First-principles data

* monoclinic cesium dihydrogen phosphate (P21/m): revPBE+D3, Reuss's bound, as under hydrostatic pressure B_0 20 GPa
* Magnéli phase tetravanadium heptoxide: r2SCANh a-axis lattice constant 5.534 Å, cell length b 6.826 Å, length of lattice vector c 6.940 Å, α 63.33 degrees, lattice angle β 71.56 degrees, unit-cell parameter γ 76.50 degrees [lab value: a = 5.504 Å (four-circle X-ray diffraction, on the paper's own axes)]
* PtS (platinum(II) sulfide) (P42/mmc), r2SCAN-optimized structure: HSE06 with spin-orbit coupling theoretical lowest direct bandgap 1.66 eV [lab value: band gap = 0.64 eV (tetragonal, B17, polycrystal, thermal gap, p-type)]
* cubic boron arsenide (F-43m): GGA-PBEsol (remark: of the electrons alone, at long wavelengths) refr. index 3.14, birefringence 0.000 [lab value: refractive index = 3.04 (at 908 nm, Fabry-Perot interference)]
* carlinite (thallium(I) sulfide): GGA-PBE formation energy -0.35 eV per atom [lab value: Tl2S (R-3): formation enthalpy = -97.1 kJ/mol (298 K)]
* rhombohedral boron carbide: revPBE+D3 B_0 232 GPa [lab value: bulk modulus = 234.9 GPa (ceramic, 298 K, ultrasonic)]
* Ba3Gd2P4S16 (Pbcn): HSE06 hybrid DFT spin magnetic moment of Gd 7.00 μB
* ZnSc2S4 thiospinel: rVV10 formation energy -1.68 eV per atom
* defect chalcopyrite zinc thiogallate: AM05 theoretical lowest direct bandgap 2.40 eV
* zircon-type lutetium orthovanadate: r2SCANh theoretical lowest direct bandgap 4.25 eV [lab value: band gap = 3.79 eV (normal-incidence reflectance maximum)]
* ilmenite FeTiO3 (R-3): PBE0 formation energy -2.59 eV per atom [lab value: formation enthalpy = -1246.4 kJ/mol, or -2.5836 eV/atom (298 K)]
* Ag5SbS4 (Cmc21): PBE0 theoretical lowest direct bandgap 2.25 eV [lab value: band gap = 1.62 eV (stephanite, powder, diffuse reflectance spectroscopy)]